SevenNet-l3i5 (machine-learned potential) predicts that Ti2V2C3N (R-3m, no. 166) has an elastic constant C44 of 190.8 GPa, a Poisson's ratio (Hill average) of 0.268, a longitudinal speed of sound in a polycrystal of 9.573 km/s, a transverse speed of sound in a polycrystal of 5.388 km/s and an elastic Debye temperature of 846.0 K. Experiment gives Ti2V2C3N (alloy, Fm-3m) a Poisson's ratio of 0.2 (sound velocity). PET-OMat-S (machine-learned potential) predicts that Mg3WO6 (R-3) has an elastic constant C44 of 73.37 GPa and a Poisson's ratio (Hill average) of 0.287. MACE-MPA-0+D3(BJ) (machine-learned potential) gives AlSiCN (P3m1) an elastic constant C44 of 102.5 GPa, a Poisson's ratio (Hill average) of 0.245, a longitudinal speed of sound in a polycrystal of 11.01 km/s, a transverse speed of sound in a polycrystal of 6.400 km/s and an elastic Debye temperature of 969.7 K. GFN1-xTB (tight binding) gives ordered InAs0.8Sb0.2 (I-4, no. 82) an elastic constant C44 of 16.45 GPa, a Poisson's ratio (Hill average) of 0.389, a Vickers hardness (empirical estimate) of 1.787 GPa, a longitudinal speed of sound in a polycrystal of 3.390 km/s, a transverse speed of sound in a polycrystal of 1.448 km/s and an elastic Debye temperature of 158.1 K. MACE-MPA-0 (machine-learned potential) predicts that intermetallic BaPt2Zn4 (P42/mnm, no. 136) has an elastic constant C44 of 32.34 GPa, a Poisson's ratio (Hill average) of 0.357, a longitudinal speed of sound in a polycrystal of 3.282 km/s, a transverse speed of sound in a polycrystal of 1.549 km/s and an elastic Debye temperature of 194.0 K. PET-OMat-S (machine-learned potential) gives calcium tin phosphide (Ca4SnP) (P4/mmm, no. 123) an elastic constant C44 of 17.30 GPa, a Poisson's ratio (Hill average) of 0.234, a longitudinal speed of sound in a polycrystal of 4.963 km/s, a transverse speed of sound in a polycrystal of 2.925 km/s and an elastic Debye temperature of 306.6 K. PET-MAD-S 1.6+D3(BJ) (machine-learned potential) gives FrICl2 (R-3m) an elastic constant C44 of 8.70 GPa, a Poisson's ratio (Hill average) of 0.296, a longitudinal speed of sound in a polycrystal of 2.697 km/s, a transverse speed of sound in a polycrystal of 1.451 km/s and an elastic Debye temperature of 148.3 K. PET-OMAD-S (machine-learned potential) predicts that intermetallic Ru4RhAl5 (P4/mmm, no. 123) has an elastic constant C44 of 119.7 GPa, a Poisson's ratio (Hill average) of 0.283, a longitudinal speed of sound in a polycrystal of 6.452 km/s, a transverse speed of sound in a polycrystal of 3.552 km/s and an elastic Debye temperature of 499.5 K. PET-OMat-S (machine-learned potential) predicts that Fe7Si (I4/mmm) has an elastic constant C44 of 125.1 GPa, a Poisson's ratio (Hill average) of 0.274, a longitudinal speed of sound in a polycrystal of 5.864 km/s, a transverse speed of sound in a polycrystal of 3.271 km/s and an elastic Debye temperature of 484.3 K. PET-OMAD-S (machine-learned potential) gives intermetallic SrMgAgSn2 (I-4m2, no. 119) an elastic constant C44 of 26.57 GPa, a Poisson's ratio (Hill average) of 0.279, a longitudinal speed of sound in a polycrystal of 3.664 km/s, a transverse speed of sound in a polycrystal of 2.029 km/s and an elastic Debye temperature of 228.1 K. PET-OMat-S (machine-learned potential) predicts that NaBa3P (P63/mmc) has an elastic constant C44 of 1.35 GPa, a highest zone-centre vibration of the computed cell of 255.4 cm⁻¹ and a Poisson's ratio (Hill average) of 0.333. DFT (PBEsol) gives intermetallic Hf2MoPd (Fm-3m, no. 225) an elastic constant C44 of 74.41 GPa, a Poisson's ratio (Hill average) of 0.309, a longitudinal speed of sound in a polycrystal of 4.580 km/s, a transverse speed of sound in a polycrystal of 2.406 km/s and an elastic Debye temperature of 309.0 K.